[PBE] monoclinic PtPdSi (space group #12), In-on-Pd substitution, 1/8 substitution (remark: doubtful: it includes the strain energy of another functional's geometry): energy of substitution = 2.4 eV
[r2SCAN] chalcopyrite Ga0.5Al0.5P, Zn-on-Al substitution, 1/8 substitution (remark: doubtful: it includes the strain energy of another functional's geometry): energy of substitution = 1.6 eV
[r2SCAN] rhombohedral Y3Sc4N7 (space group #160), Pb-on-Sc substitution (site 2 of 4), 1/12 substitution (remark: doubtful: the moment doesn't fit the electron count, so bands are partly filled on this k-mesh): total magnetic moment per cell = 0.625 μB, max. atomic spin moment ms = 0.096 μB
[PBE] HfO2 (space group P42/nmc) (remark: doubtful: the result may have an error that comes from the set-up or the analysis): CBM effective mass = 0.87 m0
[r2SCAN] wilkmanite (Ni3Se4) (space group #12), (001) surface plane, film thickness 15.8 Å: work function φ = 5.4 eV
[PBEsol] orthorhombic Sn2HfGe3Si2O16 (space group #25): mean bond length at the Hf site for 6-fold coordination = 2.032 Å
[EAM (force field)] TaTiAl8 (space group P2/m), (110) surface, 7.6 Å film: surface energy σ = 1.1 J m⁻²
[TPSS] trigonal NbSiC2 (space group #156): near-Fermi-level density of states (DOS, window half-width ≈ 0.4 eV) = 0.335 states/eV per atom
[WC] monoclinic Ni3In2Sb2 (space group #12), (001) surface plane, film thickness 10.3 Å: work function φ = 4.4 eV
[PBE] orthorhombic BaSrHf2O6 (space group #65), neutral O vacancy defect (site 2 of 2), 30 atoms per supercell, pure elements as reference: defect formation energy = 6.5 eV
[HSE06@PBE] clinopyroxene MgGeO3 (space group #15): calculated energy band gap = 4.5 eV; vs measured: MgGeO3 (Pbca): optical gap = 5.68 eV (polycrystal, 295 K, diffuse reflectance)
[HSE06@PBE] tetragonal RbLiS (space group #129), (100) surface plane, film thickness 10.9 Å: ionisation energy = 4.6 eV
[PBE+D3(BJ)] orthorhombic SnSSe (space group #74), (110) surface plane, film thickness 5.3 Å: ionisation energy = 5.6 eV
[r2SCAN+rVV10] rhombohedral ordered In0.5Ga0.5S (space group #160), sheet, 2-layer stack (remark: doubtful): ionisation energy = 5.9 eV
[PBEsol] monoclinic ordered Ge0.5Si0.5O2 (space group #12), (100) surface plane, film thickness 13.1 Å: calculated smallest valence-to-conduction band gap at the same k-point = 0.553 eV
[vdW-DF] orthorhombic SnSi2 (space group #74), (100) surface plane, H-terminated 6.1 Å slab: CBM depth below vacuum = 3.7 eV